Computed values

At the GGA-PBEsol level, trigonal GaAl2BN4 [P3m1, trigonal] shows a polycrystalline transverse sound velocity of 4.734 km/s and a ΘD (elastic) of 742.5 K. At the GGA-PBEsol level, triclinic Na3InI2Cl4 [P-1, triclinic] shows a polycrystalline transverse sound velocity of 1.486 km/s and a ΘD (elastic) of 161.3 K. At the GGA-PBEsol level, monoclinic intermetallic Mg4Pt3AuAl2 [C2, monoclinic] shows a polycrystalline transverse sound velocity of 2.316 km/s and a ΘD (elastic) of 296.6 K. At the GGA-PBEsol level, rhombohedral Ga3BP4 [R3m, rhombohedral] shows a polycrystalline transverse sound velocity of 3.888 km/s and a ΘD (elastic) of 490.6 K. In the lab, RuGa2 (orthorhombic TiSi2 type, Fddd) shows a Debye temperature of 450 K (ceramic, from elastic constants, ultrasonic pulse echo). According to GGA-PBEsol, tetragonal intermetallic RuGa2 [P4/mmm, tetragonal] has a polycrystalline transverse sound velocity of 3.001 km/s and a ΘD (elastic) of 391.0 K. According to GGA-PBEsol, Li2AcGaSe3S [Cm] has a polycrystalline transverse sound velocity of 2.234 km/s and a ΘD (elastic) of 262.6 K. According to GGA-PBEsol, orthorhombic intermetallic Ba2Ag6SnPb [Amm2, orthorhombic] has a polycrystalline transverse sound velocity of 1.237 km/s and a ΘD (elastic) of 141.8 K. According to GGA-PBEsol, orthorhombic intermetallic Sr2Ni3AuZn4 [Amm2, orthorhombic] has a polycrystalline transverse sound velocity of 1.879 km/s and a ΘD (elastic) of 240.5 K. According to SevenNet-0 (machine-learned potential), InAlGa2O6 [Cm] has a polycrystalline transverse sound velocity of 3.238 km/s and a ΘD (elastic) of 479.0 K. At the HSE level, hexagonal barium zinc copper phosphide Ba2ZnCuP2 [P-6m2, hexagonal] shows a polycrystalline transverse sound velocity of 2.717 km/s and a ΘD (elastic) of 309.3 K. At the PET-OMat-S (machine-learned potential) level, monoclinic intermetallic CrCo2Ni2 [C2/m, monoclinic] shows a polycrystalline transverse sound velocity of 3.482 km/s and a ΘD (elastic) of 520.2 K. According to PET-OMAD-S (machine-learned potential), monoclinic MgBePN3 [Cm, monoclinic] has a polycrystalline transverse sound velocity of 5.472 km/s and a ΘD (elastic) of 856.4 K. At the GGA-PBEsol level, orthorhombic intermetallic Ag3Bi [Pmmn, orthorhombic] shows a polycrystalline transverse sound velocity of 1.273 km/s and a ΘD (elastic) of 158.6 K. At the PET-OMat-S (machine-learned potential) level, monoclinic MgBe2ZnSe2S2 [P2, monoclinic] shows a polycrystalline transverse sound velocity of 3.101 km/s and a ΘD (elastic) of 382.9 K. According to GGA-PBEsol, tetragonal intermetallic RuRhPt4Al6 [I4/mmm, tetragonal] has a polycrystalline transverse sound velocity of 2.524 km/s and a ΘD (elastic) of 350.1 K. According to GGA-PBEsol, tetragonal gallium aluminum arsenide GaAl6As7 [I-4m2, tetragonal] has a polycrystalline transverse sound velocity of 3.194 km/s and a ΘD (elastic) of 372.8 K.